Calculated properties

BaO6Sb2 (#123), +2% biaxial strain in the (001) plane, other dimensions held by DFT-PBEsol (remark: without LO-TO splitting) => highest phonon wavenumber at q = 0 (without LO–TO splitting) 813 cm-1
CuZr3 (#123) by DFT-PBEsol => lowest zone-center optical phonon frequency (negative if imaginary) 105.2 cm-1, phonon-induced electrical resistivity parallel to the basal plane at 300 K 36.47 μΩ·cm, phonon-limited resistivity along the c axis at 300 K 54.58 μΩ·cm, electron-phonon coupling constant λ 0.488, electron MFP at 300 K 3.878 nm
SnPt2Se6 (P-3m1), +1% biaxial strain in the (0001) plane by r2SCAN+D3(BJ)+SOC => V/N 22.9 A^3/atom
O3SnSr (#148) by DFT-r2SCAN => calculated bandgap energy 3.53 eV; vs experimental value: O3SnSr (Pnma): band gap = 4.1 eV
BaLi2P2 (#139) by PET-MAD-S 1.6 (machine-learned potential) => bulk modulus 46 GPa
GeMgO4Sn2 (#107) by DFT-HSE06 (remark: doubtful: it includes the strain energy of another functional's geometry) => MgSn3O4–MgGe3O4 mixing energy (I4mm endmembers as reference) 9.837 meV/atom
ordered CsLiSe0.5Te0.5 (#99) by SevenNet-0 (machine-learned potential) => V/N 32.7 A^3/atom
AuInNi2 (#123) by vdW-DF3-opt2 (remark: without LO-TO splitting) => highest phonon wavenumber at q = 0 (without LO–TO splitting) 220 cm-1
Ge3Si4 (#160) by DFT (LDA) => V/N 20.5 A^3/atom
TaNb3B4 (Cm) by DFT-HSE06 => mean density of states in a window of roughly ±0.4 eV centred on E_F 0.200 states/eV per atom
Cu2NiP4PtSr4 (#44), -1% biaxial strain in the (001) plane by MACE-MPA-0 (machine-learned potential) => energy relative to the unstrained structure 1.797 meV/atom, mean in-plane stress σ_∥ (positive = tensile) -1.388 GPa
BaSr5SPo3Te2 (Cm) by DFT-r2SCAN => formation energy from the elements -1.96 eV atom⁻¹
MgNOY (#26) by BEEF-vdW => formation energy from the elements -2.12 eV atom⁻¹
Hf2Ir (#140) by DFT-r2SCAN => mean density of states in a window of roughly ±0.2 eV centred on E_F 0.825 states/eV per atom, Drude plasma energy ħω_p averaged over directions 3.535 eV, in-plane Drude plasma frequency 3.721 eV, Drude ħω_p (c-axis component) 3.128 eV, bulk resistivity × MFP, directional mean 14.33 10⁻¹⁶ Ω m², product of resistivity and electron mean free path in the ab plane 13.38 10⁻¹⁶ Ω m²
AlAs4Ga2In3P2 (#1) by SCAN+rVV10 => V/N 24.3 A^3/atom
Sr2BaBN3 (P4/mmm) by DFT-PBEsol => formation energy from the elements -0.93 eV atom⁻¹
AlZn3 (#12) by optB88-vdW => shear sound speed (polycrystalline) 1.840 km/s, Debye characteristic temperature from elastic data 248.9 K
CGe2LaMo2 (#123) by DFT-HSE06 => lowest zone-center optical phonon frequency (negative if imaginary) 124.2 cm-1
HfN3Nb2 (#187) by DFT-HSE06 => formation energy from the elements -1.38 eV atom⁻¹
ordered Hf0.5Zr0.5RuBi (#115) by SCAN+rVV10 => mean density of states in a window of roughly ±0.2 eV centred on E_F 1.170 states/eV per atom
AcLuS3 (#63), on the lattice of AcLuSe3 by HISS (remark: without LO-TO splitting) => highest phonon wavenumber at q = 0 (without LO–TO splitting) 293 cm-1
Mg3Er (Fm-3m) by SOGGA => formation energy from the elements -0.10 eV atom⁻¹
CN2VZr2 (#44) by DFT-r2SCAN => density 6.686 g/cc, average distance from each atom to its closest neighbor 2.183 angstrom, a-axis length 3.169 angstrom, unit-cell edge length b 4.520 angstrom, lattice constant c 9.482 angstrom, mean bond length between the V site and its 6 nearest neighbours 2.219 angstrom
Nb3Se (#223) by HSE03 => mean density of states in a window of roughly ±0.2 eV centred on E_F 0.517 states/eV per atom